CsTl2NbSe4 [I-42m]; AM05; atomic volume: 34.4 A^3/atom
In4Ga2As3Sb3 [P3m1]; Hartree-Fock+SOC; atomic volume: 30.9 A^3/atom
VPd2Pt [P4/mmm], -1.6% biaxial strain in the (100) plane; DFT (r2SCAN); atomic volume: 14.4 A^3/atom
Cu3Sn [P63/mmc]; r2SCAN+SOC; atomic volume: 14.1 A^3/atom; vs lab value: Cu3Sn (Cmcm): volume 14.28 Å³/atom (293 K, diffraction)
TaTiC [Cm]; hybrid DFT (HSE06); atomic volume: 13.3 A^3/atom
Lu2ZrN3 [P-3m1]; HSE12; atomic volume: 12.8 A^3/atom
HgMg2S2Se [R3m]; DFT-LDA; atomic volume: 24.3 A^3/atom
La3In2Ga [P-3m1]; r2SCAN+SOC; atomic volume: 29.6 A^3/atom
beryllium monoxide (BeO) [P63/m]; SG4; atomic volume: 8.1 A^3/atom; vs lab value: BeO (P63mc): volume 6.90 Å³/atom (diffraction)
IrAg2CuAl4 [P3m1], uniaxial strain ε = -1.6% along [11-20]; PET-MAD-S 1.6 (machine-learned potential); atomic volume: 15.6 A^3/atom
YScCTe [P-3m1]; AM05; atomic volume: 19.6 A^3/atom
stannite CZGeSe [I-42m], uniaxial strain ε = -2.4% along [100]; DFT (PBEsol); atomic volume: 21.3 A^3/atom; vs lab value: unstrained Cu2ZnGeSe4 (I-42m): volume 21.73 Å³/atom (diffraction)
Zr3Hf3Ge2Si [P-62m]; PET-OMat-S (machine-learned potential); atomic volume: 19.8 A^3/atom
ZrTiSb2O [C2/m]; r2SCAN+D3(BJ); atomic volume: 21.2 A^3/atom
Pt3Ag2 [C2/m]; DFT (r2SCAN); atomic volume: 15.9 A^3/atom
K2GaScO4 [P2/m]; hybrid DFT (HSE06); atomic volume: 12.9 A^3/atom
TaVN2 [Pmma]; optB86b-vdW; atomic volume: 9.8 A^3/atom
BaPtGe3 [I4mm]; OFR2; atomic volume: 21.2 A^3/atom; vs lab value: volume 21.31 Å³/atom (293 K, diffraction)
Ti4PdAg [Cmmm]; EAM (force field) (remark: doubtful: it relaxed to a cell whose proportions differ from the given one's by over 8%); atomic volume: 17.5 A^3/atom
plumbous oxide (PbO) [I4/m]; PET-OMAD-S (machine-learned potential); atomic volume: 22.4 A^3/atom; vs lab value: PbO (P4/nmm): volume 19.65 Å³/atom (30 K, diffraction)
W2NbCN2 [Imm2]; r2SCAN+SOC; atomic volume: 11.2 A^3/atom
InAl3As3P [P3m1]; DFT (PBEsol); atomic volume: 23.4 A^3/atom
TiRhPt [P63/mmc]; vdW-DF-cx; atomic volume: 14.6 A^3/atom
LiMgTlO3 [Imm2]; DFT-LDA; atomic volume: 10.9 A^3/atom
hexagonal Pd2Ge [P-62m]; HSE12s; atomic volume: 14.8 A^3/atom
monochlorogermane (GeH3Cl) [Cmc21], at 6 GPa; HSE06+D3; atomic volume: 12.1 A^3/atom
Ca2GaSi3 [Pmm2]; HISS+SOC; atomic volume: 20.8 A^3/atom
BaScAgTe3 [Cmcm]; SG4; atomic volume: 29.0 A^3/atom
Mg2Cd3HgSe6 [P3m1]; DFT (PBEsol); atomic volume: 27.6 A^3/atom
Mo2P3 [P-6m2], +1.5% biaxial strain in the (0001) plane; hybrid DFT (HSE06); atomic volume: 15.6 A^3/atom
Be2HgZnS4 [P3m1]; DFT (r2SCAN); atomic volume: 18.3 A^3/atom
HgBiSbF8 [Cm]; PET-MAD-S 1.6 (machine-learned potential); atomic volume: 15.7 A^3/atom